{"compound": "FePO4", "space_group": "Cmcm", "method": "DFT-r2SCAN", "remark": "not the ground state", "volume per atom [Å3/atom]": 10.7, "experiment": "FePO4 (P3121): volume 13.62 Å³/atom (173 K, diffraction)"}
{"compound": "PtCu2", "space_group": "P-3m1, #164", "method": "PET-OMat-S (machine-learned potential)", "volume per atom [Å3/atom]": 13.3}
{"compound": "MnPSe3", "space_group": "C2/m, #12", "method": "rev-vdW-DF2", "volume per atom [Å3/atom]": 23.2}
{"compound": "In3Ga2AlP6", "space_group": "Cm, #8", "system": "+1.5% biaxial strain in the (001) plane", "method": "DFT (LDA)", "volume per atom [Å3/atom]": 22.6}
{"compound": "hexagonal close-packed Mg", "system": "at 3 GPa", "method": "DFT-r2SCAN", "volume per atom [Å3/atom]": 21.0, "experiment": "Mg (P63/mmc) at ambient pressure: volume 23.24 Å³/atom (diffraction)"}
{"compound": "IrCu3Al8", "space_group": "C222, #21", "method": "DFT-r2SCAN", "volume per atom [Å3/atom]": 14.8}
{"compound": "KTlCr2F6", "space_group": "Fm-3m, #225", "system": "+3% biaxial strain in the (001) plane", "method": "MACE-MPA-0 (machine-learned potential)", "remark": "doubtful: this method may have relaxed the cell to another structure than the given one", "volume per atom [Å3/atom]": 15.9}
{"compound": "AuCu3-type ScGa3", "method": "vdW-DF-cx", "volume per atom [Å3/atom]": 17.1, "experiment": "volume 17.17 Å³/atom (diffraction)"}